Simulation summary

* Pb2K in #227: SevenNet-0 (machine-learned potential) (remark: without LO-TO splitting) highest phonon wavenumber at q = 0 (without LO–TO splitting) 78 cm^-1
* w-InN: DFT-PBEsol (remark: without LO-TO splitting) highest phonon wavenumber at q = 0 (without LO–TO splitting) 547 cm^-1; vs observed: InN (F-43m): highest zone-centre phonon = 457 cm⁻¹ (film, Raman scattering)
* ordered HgSe0.25Te0.75 in #121: PET-MAD-S 1.6 (machine-learned potential) (remark: without LO-TO splitting) highest phonon wavenumber at q = 0 (without LO–TO splitting) 153 cm^-1
* cubic Na3SbSe4 in #217, -1.2% biaxial strain parallel to (001): DFT-PBE (remark: without LO-TO splitting) highest phonon wavenumber at q = 0 (without LO–TO splitting) 243 cm^-1
* SnZnO2 in #99: PBE+D3(BJ)+U (remark: without LO-TO splitting) highest phonon wavenumber at q = 0 (without LO–TO splitting) 529 cm^-1
* TiS2 in #164, +3% (0001) biaxial strain, out-of-plane dimension fixed: r2SCAN+rVV10 (remark: without LO-TO splitting) highest phonon wavenumber at q = 0 (without LO–TO splitting) 351 cm^-1
* TiSi in #65, -1% [100] uniaxial strain: DFT (LDA) (remark: without LO-TO splitting) highest phonon wavenumber at q = 0 (without LO–TO splitting) 371 cm^-1
* SrPbTi2O6 in Pmm2, +2.4% biaxial strain in the (100) plane, other dimensions held: DFT-PBEsol (remark: without LO-TO splitting) highest phonon wavenumber at q = 0 (without LO–TO splitting) 654 cm^-1
* hexagonal close-packed Al: DFT-PBE (remark: without LO-TO splitting) highest phonon wavenumber at q = 0 (without LO–TO splitting) 310 cm^-1
* gamma-P3N5, +2.4% biaxial strain parallel to (001): DFT-PBEsol (remark: without LO-TO splitting) highest phonon wavenumber at q = 0 (without LO–TO splitting) 1142 cm^-1
* NiO in #131, -2% [100] uniaxial strain: DFT-PBEsol (remark: without LO-TO splitting) highest phonon wavenumber at q = 0 (without LO–TO splitting) 671 cm^-1; vs observed: unstrained NiO (R-3m): highest zone-centre phonon = 398.6 cm⁻¹ (295 K, infrared reflectivity)
* Sn2SeS3, sheet, +0.75% biaxial strain in its plane: DFT-PBE (remark: without LO-TO splitting) highest phonon wavenumber at q = 0 (without LO–TO splitting) 323 cm^-1
* TaHf2C3 in Immm: PET-OMat-S (machine-learned potential) (remark: without LO-TO splitting) highest phonon wavenumber at q = 0 (without LO–TO splitting) 643 cm^-1
* hexagonal GaN, +2.4% [1-100] uniaxial strain: DFT-PBEsol (remark: without LO-TO splitting) highest phonon wavenumber at q = 0 (without LO–TO splitting) 670 cm^-1; vs observed: unstrained GaN (P63mc): highest zone-centre phonon = 692 cm⁻¹ (300 K, inelastic x-ray scattering)
* SnHfSr3O7 in #107: SevenNet-l3i5 (machine-learned potential) (remark: without LO-TO splitting) highest phonon wavenumber at q = 0 (without LO–TO splitting) 691 cm^-1
* SnSi7C8 in Pm, +6.75% shear strain between [010] and [001]: DFT-r2SCAN (remark: without LO-TO splitting) highest phonon wavenumber at q = 0 (without LO–TO splitting) 927 cm^-1